Simulation summary

Calculations on Li2CaTe2 (P-3m1, #164) with r2SCAN meta-GGA yield a formation energy from the elements of -1.49 eV/atom.

With GW (G0W0@r2SCAN), we obtain for B1 barium sulfide (start: r²SCAN) a calculated energy band gap of 3.87 eV. Measurements on BaS (Fm-3m) find a band gap of 3.88 eV.

Calculations on LuHf2TaO8 (P2, #3) with DD-r2SCANH with spin-orbit coupling yield a DD-r2SCANH minimum direct gap minus fundamental gap of 0.02 eV.

Calculations on H4POBr (P1) with r2SCAN+D4 yield an energy relative to the most stable decomposition products of 130 meV/atom.

With HSE06 hybrid DFT, we obtain for LiYSeS (P212121) a calculated energy band gap of 2.91 eV.

Calculations on Cs2SeF6 (Fm-3m, #225) with diffusion Monte Carlo on cohesion (with LDA's fixed nodes) yield a DMC atomization energy per atom of 3.24 eV/atom.

With r2SCAN meta-GGA, we obtain for Lu2TcO5 (C2/m) a ρ of 8.69 g/cm³ and an atomisation energy per atom of 6.72 eV/atom.

Calculations on CdCl2-type nickel chloride (R-3m, #166) with r2SCAN meta-GGA yield a calculated energy band gap of 2.36 eV. In experiments on it, the band gap is 4.7 eV (single crystal, 100 K, photoconductivity).